First-principles data

1. KLaSe₂ (R3̄m), start: r²SCAN: G0W0 from r2SCAN min. Eg^dir (G0W0, r2SCAN start) 4.08 eV, offset of the smallest direct gap above the band gap in G0W0 starting from r2SCAN 0.44 eV
2. Ag(AsF₆)F (Pnma), (011) slab: r2SCAN+rVV10 E_surf 0.2 J m-2
3. CaNi (Cmcm): r²SCAN net magnetic moment μ 0.0 μ_B/atom
4. MgBe₂Te₃ (Cc): HSE calculated direct gap Eg^dir 3.11 eV, calculated electronic band gap Eg with SOC included 2.48 eV
5. La2YAs2 (P4/mbm): r²SCAN ΔHf -1.4 eV per atom
6. Ca₅P₈ (C2/m): r²SCAN crystallographic density Dx 2.55 g/cc, decomposition energy (negative if stable) -42 meV/atom, E_coh 3.98 eV per atom
7. tau-Hf₂Co₂₁B₆: r²SCAN crystallographic density Dx 9.45 g/cc, decomposition energy (negative if stable) 44 meV/atom, E_coh 5.36 eV per atom, DOS at the Fermi level 0.95 per eV per atom
8. NaCuHfSe₃ (Pnma), neutral Se vacancy (V_Se): r2SCAN+rVV10 vacancy-induced change in total magnetic moment 0.00 μB
9. Y20CoSi11 (Amm2): r²SCAN largest local moment 1.59 μB, volume magnetization μ0M 0.00 T, absolute spin polarisation at the Fermi level 0.00 %, E(lowest non-FM order) − E(FM) -8 meV per magnetic atom
10. Tl₂PbSb (Pbcm), (010) slab: r2SCAN+rVV10 E_vac − EF 3.6 eV
11. La₅Al₂ (C2/c), (201) slab: r²SCAN E_vac − EF 3.1 eV
12. wurtzite-stannite Cu₂MgSiS₄: DD-r2SCANH with spin-orbit coupling minimum direct energy gap less the fundamental gap with the dielectric-dependent hybrid DD-r²SCANH 0.00 eV
13. Y₃Pd₄ (R3̄), (145̄0) slab: r²SCAN E_surf 1.2 J m-2
14. Ti6VGa5 (P2/m), (20-1) surface: learned potential, on a structure that it relaxed and DFT didn't F adsorption energy from a machine-learned potential (geometry optimized with that potential, not DFT) -2.58 eV
15. Dy₃Au₃Sb₄ (I4̄3d): r²SCAN cell volume per atom 24 Å³/atom
16. Be₂SeS (P4̄m2), (112) slab: r²SCAN E_surf 0.6 J m-2
17. Hg3Cd8ZnS12 (P1): HSEsol calculated E_gap 1.6 eV
18. Nb₃Ga₂ (P4/mbm), (111) slab: r²SCAN E_surf 2.4 J m-2
19. Ca₃Pt₂Cu (Pnma): r²SCAN ΔHf -0.7 eV per atom
20. cubic trizinc dinitride, Ni at an interstitial site (Niᵢ): r²SCAN V(host + one Ni atom) − V(host) 11.6 Å3, change in the cell's net magnetic moment due to a single nickel interstitial 0.00 μB
21. AgPdO₂ (P2/m): r²SCAN modulus of rigidity 35 GPa, Young's modulus E 97 GPa
22. InSnBi (Pnma): r2SCAN+rVV10 net magnetic moment μ 0.0 μ_B/atom
23. Bi₃Nb₁₂VO₃₆ (P1): r²SCAN cell volume per atom 13 Å³/atom
24. LaRuSb2 (P4/nmm): r2SCAN+rVV10 crystallographic density Dx 8.02 g/cc, decomposition energy (negative if stable) 63 meV/atom, E_coh 4.94 eV per atom, DOS at the Fermi level 0.43 per eV per atom
25. GeAs₄Se₈ (F4̄3m): HSE calculated direct gap Eg^dir 1.49 eV, calculated electronic band gap Eg with SOC included 0.85 eV
26. SrZn₄ (Cmcm), non-spin-polarized: r²SCAN ΔHf -0.2 eV per atom
27. A15 V3Si (Pm-3n), (100) surface: r²SCAN E_vac − EF 3.8 eV [measured: V3Si (A15 (beta-tungsten structure), Pm-3n): work function 4.4 eV ((001) face, previous measurement quoted)]
28. Ti₃Al₅ (P4/mmm), non-spin-polarized: r²SCAN ΔHf -0.4 eV per atom
29. BiBO₃ (bismuth orthoborate) (P2₁/c), (100) slab: band alignment (HSE06, as a correction to r2SCAN+rVV10) energy difference EC − E(H⁺/H₂) at pH 7 (HSE06, vacuum scale) 2.42 eV, HSE06 driving force for water oxidation at pH 7 0.82 eV, min(HER margin, OER margin) at pH = 7 (HSE06, most stable surface) 0.82 eV
30. AuCu3-type PrSn₃, (221) slab: r2SCAN+rVV10 E_vac − EF 3.8 eV
31. MoSeS (molybdenum sulfoselenide) (P3̄m1): r2SCAN+rVV10 cell volume per atom 20 Å³/atom
32. CaOsO₃ (Pnma): r²SCAN ΔHf -2.0 eV per atom